Simulation summary

Within r2SCAN+rVV10, Na2Hf(OH)6 in R-3, No. 148 is found to have a formation enthalpy of -1.8 eV/atom.
The (116) facet of YFe2Si2 in I4/mmm, No. 139 was studied in r2SCAN, where its surface energy σ equals 1.8 J/m².
The C_P defect in BeSiAsP in Cc, No. 9 was studied in a hydrogen-like model (on r2SCAN's band mass) (remark: a hydrogen-like estimate), where its acceptor level above the VBM equals 0.05 eV and its ionization energy of the deepest defect level, measured from the nearer band edge equals 0.05 eV.
Within r2SCAN+U, CaV3O8 in C2/m, No. 12 (remark: the magnetic order is undecided) is found to have a site magnetic moment (max.) of 0.78 Bohr magnetons, a magnetization of 0.07 T and a magnetic energy difference ΔE = E_other − EFM (lowest-energy other order) of 0.0 meV per magnetic atom.
ordered In0.5Ga0.5O in R-3m, No. 166 was studied in r2SCAN+rVV10, where its atomic volume equals 13 Å³/atom.
Zn3Mn2Ta4O16 in P1, No. 1 was studied in r2SCAN, where its formation enthalpy equals -2.5 eV/atom.
VRu4Si3 in Im-3m was studied in r2SCAN, where its formation enthalpy equals -0.6 eV/atom.
La16RuPd31B32C16 in I-42m was studied in r2SCAN, where its formation enthalpy equals -0.6 eV/atom.
Within r2SCAN, Fe2Ir in Cmcm, No. 63 is found to have a volumetric mass density of 12.90 g cm⁻³, a formation energy with respect to competing phases of 20 meV atom⁻¹, an E_coh per atom of 5.64 eV/atom and a DOS(EF) of 0.41 per eV per atom.
Experimentally, LaIr4B4 (P42/n) has a volume of 12.99 Å³/atom (diffraction). LaIr4B4 in P42/n was studied in r2SCAN, where its atomic volume equals 13 Å³/atom.
CaThN2 in R-3m, No. 166 was studied in a search for surface states (r2SCAN), where its theoretical in-gap extent of unoccupied surface states below the bulk CBM equals 0.00 eV, its theoretical energy by which filled surface states extend into the bandgap equals 0.14 eV and its theoretical portion of the bandgap spanned by surface states equals 0.14 eV.
The (01-1) facet of Ti2Ta3W in P-1, No. 2 (slab: large) was studied in RPBE, where its OH adsorption energy (RPBE) equals -1.85 eV.
Within the study of adsorption in HSE06 (starting from r2SCAN's structures), the (01-12) surface of MgCd2O3 in P-3m1 (remark: at this coverage) is found to have an energy of hydrogen adsorption with the Heyd–Scuseria–Ernzerhof (HSE06) functional of -0.165 eV.
Within r2SCAN, WSn in P213, No. 198 is found to have a volumetric mass density of 13.61 g cm⁻³, a formation energy with respect to competing phases of 624 meV atom⁻¹, an E_coh per atom of 4.99 eV/atom and a DOS(EF) of 0.75 per eV per atom.
Cu2CdSiSe4 in Pmn21, No. 31 was studied in the study of doping limits (r2SCAN+rVV10, against HSE06's band edges), where its n-type doping limit below the conduction band minimum equals 0.79 eV and its p-type doping limit relative to the valence band maximum equals 0.05 eV.
The Ca_i defect in hexagonal indium(III) nitride was studied in r2SCAN, where its E_bind (single Ca interstitial) equals -1.63 eV, its single-Ca insertion potential equals -0.81 V, its ΔV_rel(Ca_i) equals 22.8 Å3 and its change in total magnetization of the cell upon insertion of one Ca atom equals 0.00 Bohr magnetons.